Within PET-OMAD-S+D3(BJ) (machine-learned potential), zinc-blende InSb in F-43m is found to have a volume per atom of 33.3 Å³/atom. In the lab, it shows a volume of 34.12 Å³/atom (diffraction).
A neutral missing silicon atom (site 2 of 5) in ordered Sn0.375Si0.625 in R3m (32-atom cell, Si-rich growth conditions) was studied in r2SCAN+rVV10 (remark: doubtful: it includes the strain energy of another functional's geometry), where its formation energy E_f equals 2.11 eV.
An atomically thin sheet of ordered GeS0.5Se0.25Te0.25 in Cm (1 ML) was studied in HSE06@PBE, where its computed band gap equals 1.41 eV.
The (11-20) surface of InGaAlAs3 in P3m1 (6.2 Å film) was studied in GGA-PBEsol, where its E_vac − E_CBM equals 4.83 eV.
the (11-20) CdZn2Te3 surface in P3m1 (t_film = 4.3 Å) was studied in DFT-LDA, where its average nearest-neighbour interatomic distance equals 2.567 Å, its slab thickness between the outermost nuclei equals 2.949 Å and its minimum atomic pair distance r_min equals 2.530 Å.
Within PBE+D3(BJ), Au is found to have a DOS near EF (about ±0.2 eV) of 0.294 states/eV per atom and a Fermi velocity averaged over the Fermi surface of 13.23 10⁵ m/s.
Within PET-OMat-S+D3(BJ) (machine-learned potential), a neutral W vacancy in WSSe in P-3m1 (24-atom cell, from the pure elements) is found to have a formation energy E_f of 5.04 eV.
KMnS2 in C2/c was studied in DFT-LDA, where its largest atomic spin magnetic moment equals 1.575 μB.
Within PBE+D3(BJ), a neutral missing aluminum atom (site 3 of 8) in ordered AlP0.375As0.625 in R3m (48-atom supercell) (remark: doubtful: the moment doesn't fit the electron count, so bands are partly filled on this k-mesh) is found to have a total spin moment ms of the cell of 1.667 μB and a largest atomic spin magnetic moment of 0.152 μB.
A slab model of the (10-10) surface of GaN (thickness ≈ 8 Å, Al substituted for the outermost Ga) was studied in PBE0@PBE, where its ionization energy equals 6.71 eV.
Within MACE-MPA-0 (machine-learned potential), the (110) δ-TiH2 surface (t_film = 10.8 Å) is found to have a γ_surf of 1.76 J/m2.
Within revPBE, the (111) α-Fe surface (t_film = 11.3 Å) is found to have a magnetic moment per atom of 2.26 μB/atom.
Within GGA-PBE, neutral interstitial lithium in SrHfMoO6 in F-43m (36-atom supercell) (remark: doubtful) is found to have a total spin moment ms of the cell of 0.188 μB and a largest atomic spin magnetic moment of 0.053 μB.
A slab model of the (0001) surface of SiO2 (film thickness ~13 Å) was studied in HSE06@PBE, where its computed direct gap Eg,dir equals 5.782 eV.
The (010) surface of Al3GaP4 in Cm (7.7 Å film) was studied in PET-MAD-S 1.6 (machine-learned potential), where its γ_surf equals 0.88 J/m2.
Within HSE06@PBE, a nitrogen-for-arsenic substitution (site 1 of 6) in ordered Ga0.875Al0.125As in Pm (site fraction 1/16) is found to have a computed maximum bandgap in the neighbourhood of the Fermi energy of 0.809 eV and a computed HOMO-LUMO gap of 0.809 eV.
Within HSE06@PBE, ordered Si0.5Ge0.5 in R-3m is found to have a computed maximum bandgap in the neighbourhood of the Fermi energy of 0.937 eV and a computed HOMO-LUMO gap of 0.937 eV. Experimentally, Si0.5Ge0.5 (alloy, amorphous) has an optical gap of 1.43 eV (film, hydrogenated a-Si,Ge:H, about 50 at.% Ge, magnetron sputtered, Tauc plot).
the (110) zinc-blende SiC surface (13.9-Å-thick slab passivated with hydrogen) was studied in GGA-PBE, where its computed band gap equals 1.67 eV. Measurements on bulk SiC (cubic, F-43m) find a band gap of 2.39 eV (300 K).
Fe2Ni3 in C2/m was studied in MACE-MPA-0 (machine-learned potential), where its bulk modulus equals 183 GPa.
A neutral missing gallium atom (site 1 of 2) in InGaAlN3 in P3m1 (36-atom supercell) was studied in HSE, where its computed maximum bandgap in the neighbourhood of the Fermi energy equals 0.718 eV, its computed HOMO-LUMO gap equals 0.000 eV, its total spin moment ms of the cell equals 3 μB and its largest atomic spin magnetic moment equals 0.481 μB.
Within GGA-PBE, a tellurium-for-phosphorus substitution (next to 1 Al and 3 Ga) in ordered Ga0.25Al0.75P0.5Sb0.5 in R3m (x_Te = 12.5%) is found to have a lattice parameter a of 4.212 Å, a lattice constant c of 40.74 Å, a mean dopant-site bond length (CN = 4) of 2.780 Å and a volume change per atom of 2.817 %.
A neutral missing antimony atom (site 2 of 2) in ordered GaP0.25As0.25Sb0.5 in P1 (32-atom supercell) was studied in r²SCAN, where its DOS near EF (about ±0.4 eV) equals 0.100 states/eV per atom.
The (001) surface of rock-salt HfN in Fm-3m (11.3 Å film) was studied in revPBE, where its electron work function equals 2.15 eV. Experiment gives HfN (Fm-3m) a work function of 3.7 eV.
Within PBE0@PBE, an atomically thin sheet of BiSbSe2Te is found to have an ionization energy of 6.11 eV.